Computed values

Within r²SCANh, zinc-blende BP (space group #216) (uniaxial strain ε = -2.4% along [001]) is found to have a volume per atom of 11.4 Å3/atom. Experiment gives unstrained BP (F-43m) a volume of 11.77 Å³/atom (diffraction). Within HSE, NbRuIr2 (space group P4/mmm) (remark: without LO-TO splitting) is found to have a highest phonon wavenumber at q = 0 (without LO–TO splitting) of 201 cm-1. hexagonal InTi5 (space group #187) (P = 10 GPa) was studied in HSE, where its volume per atom equals 16.8 Å3/atom. tetragonal LaTi2Ir2 (space group #139) was studied in HSE (remark: without LO-TO splitting), where its highest phonon wavenumber at q = 0 (without LO–TO splitting) equals 279 cm-1. Within MACE-MPA-0 (machine-learned potential), trigonal HfNbSi2C4 (space group #156) (remark: without LO-TO splitting) is found to have a highest phonon wavenumber at q = 0 (without LO–TO splitting) of 678 cm-1. Within rVV10, rhombohedral MgS2O6 (space group #146) (remark: doubtful) is found to have a directional harmonic mean hole mass ⟨1/mh*⟩⁻¹ of 2.743 m0. Within GGA-PBEsol, orthorhombic TiTaWMo (space group #47) (remark: without LO-TO splitting) is found to have a highest phonon wavenumber at q = 0 (without LO–TO splitting) of 273 cm-1. monoclinic Y10PN (space group #10) was studied in HSE, where its volume per atom equals 29.3 Å3/atom. tetragonal Sr2HfZrO6 (space group #87) was studied in G0W0+BSE, where its binding energy of the first direct exciton equals 0.570 eV and its index of refraction at 589 nm (excitons included) equals 2.135. trigonal ZrNbAlC (space group #164) was studied in r²SCAN, where its density of states within about 0.2 eV of the Fermi energy equals 0.328 states/eV per atom and its energy relative to the P63mc phase equals 25.41 meV atom⁻¹. Within PET-OMAD-S (machine-learned potential), tetragonal TiRh2Pd (space group #123) is found to have a C44 of 154.7 GPa, a Poisson's ratio (Hill) of 0.275, a polycrystalline P-wave velocity of 6.016 km s⁻¹, an isotropic aggregate VS of 3.354 km s⁻¹ and a ΘD (elastic) of 462.5 K. Within r²SCAN+SOC, rhombohedral K4ZnSb2 (space group #166) is found to have a volume per atom of 42.8 Å3/atom.